Ti [P6/mmm] was studied in GGA-PBEsol, where its electronic density of states near the Fermi level (within about 0.2 eV) equals 0.960 states/eV per atom, its Fermi-surface average of vF equals 2.348 10⁵ m/s, its direction-averaged Drude plasma frequency equals 3.272 eV, its unscreened plasma energy in the basal plane equals 3.267 eV, its Drude ħω_p (c-axis component) equals 3.284 eV and its mean ρ0 × λ over crystal directions equals 13.59 10⁻¹⁶ Ω m². Experimentally, Ti (P63/mmc) has a plasma energy of 2.52 eV (Drude fit by eye to infrared optical constants). Within GGA-PBE, Ru2LaKO6 [P4/mmm] (+1.2% uniaxial strain along [001]) is found to have an electronic density of states near the Fermi level (within about 0.2 eV) of 0.665 states/eV per atom, an E(ε) − E(0) of 0.841 meV/atom and a uniaxial stress (+ tensile, − compressive) of 0.892 GPa. ordered Ge1.5Si1.5N4 [R3] (-0.5% biaxial strain in the (0001) plane) was studied in MACE-MPA-0 (machine-learned potential), where its volume equals 10.6 Å^3/atom. Within GGA-PBE, CuNiMn2Sb2 [R3m] is found to have an electronic density of states near the Fermi level (within about 0.2 eV) of 0.344 states/eV per atom, a spin polarization ratio near the Fermi energy of 4.83 % and a largest atomic spin magnetic moment of 3.983 μ_B. Within GGA-PBE, NbKS3 [R3m] is found to have a harmonic mean of the directional hole effective masses of 0.684 m_e, a stiffness matrix element C11 of 77.24 GPa, a stiffness matrix element C12 of 34.58 GPa, a stiffness matrix element C13 of 24.71 GPa and a stiffness matrix element C33 of 62.34 GPa. InYN2 [C2/m] (+2% uniaxial strain along [100], other dimensions held) was studied in GGA-PBEsol, where its average nearest-neighbor distance ⟨dNN⟩ equals 2.360 angstrom, its d_min(Y–first shell) equals 2.342 angstrom and its d_max from Y to its first coordination shell equals 2.465 angstrom. ordered Si0.5Ge0.5 [P63/mmc] was studied in GGA-PBEsol, where its ΔEf equals 0.28 eV atom⁻¹. ordered Ta0.5Nb0.5C [Pmm2] was studied in SCAN, where its electronic density of states near the Fermi level (within about 0.2 eV) equals 0.764 states/eV per atom and its Fermi-surface average of vF equals 3.729 10⁵ m/s. Within optB88-vdW, Mo2W2S3Te5 [Pm] is found to have a ΔEf of -0.41 eV atom⁻¹. Within PBE+D3, Zn3CdS2Te2 [P-4m2] (+1.6% biaxial strain in the (001) plane) is found to have an effective mass of electrons of 0.10 m_e. Within GGA-PBEsol, 6H-SiC [P63mc] (+2.4% biaxial strain in the (11-20) plane, other dimensions held) is found to have an average in-plane stress (tensile positive) of 12.65 GPa. Within EAM (force field), CuCoTi2 [P4/mmm] (+2% uniaxial strain along [100], other dimensions held) is found to have an E(ε) − E(0) of 3.620 meV/atom and a uniaxial stress (+ tensile, − compressive) of 3.923 GPa. Within PET-OMat-S (machine-learned potential), Al3HgNi12 [P4/mmm] is found to have a volume of 11.7 Å^3/atom. Hf2ZrSnO8 [Cmmm] (at 6 GPa) was studied in GGA-PBE, where its unit-cell edge length a equals 6.789 angstrom, its cell length b equals 6.821 angstrom, its lattice parameter c equals 6.442 angstrom, its crystal density equals 7.737 g/cm3, its average nearest-neighbor distance ⟨dNN⟩ equals 2.073 angstrom and its d_min(Zr–first shell) equals 2.085 angstrom. Within HSE06@PBE, ordered W0.25Mo0.75S2 [P-6m2] (+1.5% uniaxial strain along [11-20]) is found to have a calculated band gap Eg of 1.24 eV. MoVGe4 [P21/m] (-3% uniaxial strain along [100]) was studied in optB86b-vdW, where its calculated band gap Eg equals 0.00 eV.